Simulation summary

Within LAK, Cd4SnSiO8 (space group F-43m, cubic) is found to have an atomic volume of 13.3 Å^3/atom.

YMnNi (space group Pnma, orthorhombic) was studied in PBE, where its lattice parameter along the a axis equals 6.704 Å, its cell length b equals 4.135 Å and its c lattice constant equals 7.752 Å.

MgAlPO5 (space group P2_1/c, monoclinic) (shear strain of +3.38% between the [010] and [001] directions) was studied in HSE06, where its calculated E_gap equals 6.96 eV.

Within PET-OMat-S (machine-learned potential), zincblende iron mononitride (space group F-43m, cubic) (under uniaxial strain of -1.6% in the [110] direction) is found to have a softest optical mode frequency at q = 0 (negative if unstable) of 607.7 cm^-1.

Au2Ag (space group P6_3/mmc, hexagonal) was studied in PBE, where its electronic DOS in a window of about ±0.2 eV centered on the Fermi energy equals 0.261 states/eV per atom.

Within LDA, GaAlNAs (space group P3m1) (-2% biaxial strain in the (0001) plane) is found to have an atomic volume of 15.7 Å^3/atom.

Within PBEsol, KNaNiF4 (space group I4mm, tetragonal) (under uniaxial strain of +1% in the [110] direction) is found to have a magnetic moment of 0.29 μ_B/atom.

MgGeO2 (space group P4mm, tetragonal) was studied in HSE06@PBE, where its calculated lowest direct bandgap equals 2.937 eV.

Within PBE, Ru3Ir (space group P-6m2) is found to have an E_f of -0.03 eV per atom.

AlCNi3 (space group Pm-3m, cubic) was studied in PBEsol, where its atomic volume equals 10.4 Å^3/atom.

Ta5VC3N3 (space group Imm2, orthorhombic) was studied in PET-OMat-S (machine-learned potential), where its incompressibility equals 281 GPa.

As measured, HfN (Fm-3m) has a shear modulus of 202 GPa (cubic), a Young's modulus of 464 GPa (NaCl type), a C11 of 679 GPa (rock salt) and a C12 of 119 GPa (295 K, neutron scattering). rocksalt hafnium nitride (space group Fm-3m, cubic) was studied in PBE, where its electronic DOS in a window of about ±0.2 eV centered on the Fermi energy equals 0.312 states/eV per atom, its Fermi-surface average of v_F equals 10.66 10⁵ m/s, its arithmetic mean of the Voigt and Reuss shear moduli equals 154.6 GPa, its Hill-averaged Young's modulus equals 389.4 GPa, its elastic stiffness coefficient c11 equals 585.1 GPa and its elastic stiffness coefficient c12 equals 112.9 GPa.